At the r2SCAN+rVV10 level, CuBe2InTe4 (I-4) shows a B$_{0}$ of 56 GPa.
According to r2SCAN+U, Rh$_{2}$Mo$_{3}$O$_{12}$ (No. 60) has a mass density of 4.14 g/cm3 and an E$_{hull}$ (compound itself excluded from the hull) of 29 meV atom⁻¹.
According to DFT (r2SCAN), Ta3NbPbB4 (Immm) has a mass density of 12.20 g/cm3, an E$_{hull}$ (compound itself excluded from the hull) of 96 meV atom⁻¹, an atomisation energy per atom of 7.11 eV per atom and a DOS(E$_{F}$) of 0.32 per eV per atom.
At the r2SCAN+rVV10 level, the (110) surface plane of Pa$_{3}$BrO$_{8}$ (No. 12) shows a surface formation energy of 0.71 J/m².
According to hybrid DFT (HSE06), CdGa2Se4 (R3) has a computed band gap E$_{g}$ of 2.36 eV. When CdGa2Se4 (defect chalcopyrite, I-4) is measured, the band gap is 2.43 eV (298 K).
According to DFT (r2SCAN), CaAg$_{6}$O$_{8}$ (No. 200) has a first-step weight loss due to O$_{2}$ release of 3.9 %.
According to r2SCAN with independent particles and HSE06's gap, where absorption reaches 1 per μm, Na2Li2Sr2CaSi2N6 (Cm) (gap: HSE06, wavelength: 589, thickness: 500) (remark: by direct transitions alone, 0.31 eV above the indirect gap) has a threshold energy hν for an absorption coefficient of 1 per micron of 3.55 eV.
According to HSE06+D3, Rb$_{2}$LiGaAs$_{2}$ (No. 72) has a computed band gap E$_{g}$ of 1.88 eV.
According to r2SCAN+U, BaSr$_{3}$Fe$_{2}$Ti$_{2}$O$_{12}$ (No. 123) has a modulus of rigidity (G) of 109 GPa and a Young's modulus (Y) of 270 GPa.
At the r2SCAN+rVV10 level, AgCrP2S6 (P2/c) shows a total magnetic moment per atom of 0.00 μB/atom.
According to hybrid DFT (HSE06), Zn2TeSe (I-42d) has a formation energy from the elements of -0.73 eV per atom.
According to HSEsol, Cd15Zn16InPTe31 (Cm) has a volume of 30.6 Å³/atom.
At the hybrid DFT (HSE06) level, BiCuOS (No. 129) shows a computed band gap E$_{g}$ of 1.48 eV. When it is measured, the band gap is 1.1 eV (tetragonal ZrCuSiAs type, powder, 300 K, UV-Vis diffuse reflectance).
At the DFT (r2SCAN) level, AuHf$_{18}$Sn$_{5}$O$_{48}$ (No. 3) (remark: the magnetic order is undecided) shows a total magnetic moment per atom of 0.01 μB/atom.
According to DFT (r2SCAN), millerite (NiS) (R3m) (no spin) has a mass density of 5.54 g/cm3, an atomisation energy per atom of 4.26 eV per atom and a DOS(E$_{F}$) of 0.457 per eV per atom. In the lab, NiS (millerite, R3m) shows a density of 5.5 g/cm³ (specific gravity) and a cohesive energy of 4.12 eV per atom.
According to DFT (r2SCAN), Pt$_{6}$CuGe (No. 225) has a total magnetic moment per atom of 0.00 μB/atom.
According to DFT (r2SCAN), La$_{3}$BiO$_{3}$ (No. 12) has a mass density of 7.10 g/cm3, an E$_{hull}$ (compound itself excluded from the hull) of -25 meV atom⁻¹ and an atomisation energy per atom of 6.25 eV per atom.
According to HSE06+D3, a neutral sulfur-site vacancy in PdMo$_{13}$S$_{26}$ (No. 146) (S-rich growth conditions) has a formation energy E$_{f}$ of 0.96 eV.
According to DFT (r2SCAN), Na$_{8}$SnGe$_{7}$O$_{12}$ (No. 146) has a hydrogenic acceptor ionization energy E$_{A}$ of 21.2 meV, an effective Bohr radius of a hydrogenic acceptor of 26.9 Å, a shallow-donor binding energy in the hydrogenic effective-mass approximation of 68.3 meV, an a$_{B}$* of a hydrogen-like donor of 8.1 Å and a total (electronic + ionic) dielectric constant ε$_{0}$ for screening of a point charge of 12.6.
According to DFT (r2SCAN), Bi$_{2}$Ti$_{2}$O$_{7}$ (No. 46) has a total magnetic moment per atom of 0.00 μB/atom.
At the RPBE level, the (001) surface plane of Ba$_{20}$OTe$_{19}$ (No. 2) shows a hydrogen adsorption energy calculated with the RPBE functional of 0.34 eV.
At the DFT (r2SCAN) level, PbCu16Be7Ge7SiTe32 (P1) shows an average sound velocity v$_{m}$ of 2.41 km/s, a longitudinal sound velocity along the fastest direction of 4.19 km/s, a minimum acoustic velocity v$_{min}$ over all propagation directions of 1.81 km/s, a polycrystalline acoustic impedance of 23.1 MRayl and a Cahill's glass limit of the phonon thermal conductivity at room temperature of 0.50 W m-1 K-1.
According to DFT (r2SCAN), HfTa$_{2}$Co$_{2}$CuInSn$_{2}$ (No. 38) has a total magnetic moment per atom of 0.00 μB/atom.
According to r2SCAN+U, SrLa15Ni8O32 (Cm) (remark: the magnetic order is undecided) has a largest atomic magnetic moment of 1.60 μ_B, a magnetisation μ$_{0M}$ of 0.11 T, a magnitude of the spin polarisation of the Fermi-level density of states of 68 % and an energy of the lowest non-ferromagnetic order relative to the ferromagnetic state of -23 meV per magnetic atom.
According to DFT (r2SCAN), K3BaTcSb3F24 (Pmm2) (remark: the magnetic order is undecided) has a total magnetic moment per atom of 0.09 μB/atom.
At the r2SCAN+rVV10 level, ordered Mg$_{0.75}$Cd$_{0.25}$Te (No. 215) shows a modulus of rigidity (G) of 13 GPa and a Young's modulus (Y) of 36 GPa.
According to DFT (r2SCAN), Fe$_{2}$Pt (No. 10) has a formation energy from the elements of -0.20 eV per atom.
At the DFT (r2SCAN) level, ErPdAs (No. 216) (remark: 4f moments left out) shows a total magnetic moment per atom of 0.00 μB/atom.
According to r2SCAN+rVV10, the (001) surface plane of Ta$_{3}$Te$_{2}$ (No. 12) has a surface formation energy of 0.19 J/m².
At the DFT (r2SCAN) level, CrV2O4 (P1) shows a modulus of rigidity (G) of 72 GPa and a Young's modulus (Y) of 187 GPa.
According to r2SCAN+rVV10, AuSbO4 (P2/m) has a volume of 13.3 Å³/atom.
According to DFT (r2SCAN), Lu$_{2}$InSi$_{2}$ (No. 55) has a B$_{0}$ of 82 GPa.